1. wurtzite zinc sulphide (P6_3mc, #186): DFT (PBEsol) G_VRH 34.01 GPa, E_Hill 89.22 GPa, C11 126.7 GPa, C12 60.12 GPa, C13 46.73 GPa; vs experiment: shear modulus = 33.3 GPa (single crystal), Young's modulus = 87.3 GPa (single crystal), C11 = 122 GPa (single crystal, ultrasonic), C12 = 66.3 GPa, C13 = 46 GPa (single crystal, ultrasonic)
2. Ti2Ga2SnGe (P4mm): SevenNet-l3i5 (machine-learned potential) cell volume per atom 18.0 Å³ per atom
3. Li5Fe2Mn5O12 (C2): r2SCAN meta-GGA largest local spin magnetic moment μ_spin 4.230 μB
4. ordered Cd0.5Hg0.5S0.75Se0.25 (Cm, #8): Stillinger-Weber (force field) (remark: without LO-TO splitting) highest phonon wavenumber at q = 0 (without LO–TO splitting) 364 cm-1
5. Cu2TlInSe4 (I-4, #82): PET-OMAD-S (machine-learned potential) bulk modulus K 57 GPa
6. ordered Hf0.5Zr0.5VO4 (C222, #21): DFT (PBEsol) cell volume per atom 12.3 Å³ per atom
7. Sr3Ti2SnO9 (P4/mmm, #123), ε_biax = +4.5% in the (001) plane: PBE0 theoretical E_g (direct) 4.135 eV
8. Au5Sb (R32), +0.8% biaxial strain in the (0001) plane: DFT (PBEsol) length of lattice vector a 5.226 Å, crystallographic density D_x 16.80 g cm⁻³, ⟨d_NN⟩ 2.870 Å, shortest Sb–neighbor distance in the first coordination shell 2.915 Å, maximum first-shell bond length around antimony 3.018 Å, (0001) out-of-plane strain -1.045 %
9. BaBrI, atomically thin sheet: HSEsol theoretical E_g (direct) 5.664 eV
10. rutile hafnia, ε_biax = +0.8% in the (001) plane: DFT (PBEsol) effective mass of electrons 0.71 m_0
11. RuAg (P-6m2, #187): r2SCAN meta-GGA (remark: doubtful) largest local spin magnetic moment μ_spin 1.407 μB
12. BaTeSe (Fmmm): DFT (PBEsol) minimum optical phonon frequency ω_min at the Γ point (imaginary modes negative) -40.95 cm-1
13. Hf2SiN4 (I-42d, #122), ε_biax = -2.4% in the (001) plane: DFT (PBE) length of lattice vector a 7.085 Å, c lattice constant 6.738 Å, crystallographic density D_x 8.662 g cm⁻³, ⟨d_NN⟩ 1.836 Å, shortest Si–neighbor distance in the first coordination shell 1.744 Å, maximum first-shell bond length around silicon 1.744 Å
14. GdYbAl2O6 (P-3m1, #164), at 10 GPa: DFT (PBEsol) (remark: 4f moments left out) net spin moment 0.70 μB per atom
15. Hf3NbO8 (Pm-3m, #221), at 4.5 GPa: MACE-MPA-0 (machine-learned potential) cell volume per atom 10.7 Å³ per atom
16. B4NAs3 (Pmm2): DFT (PBE) E_form 0.07 eV per atom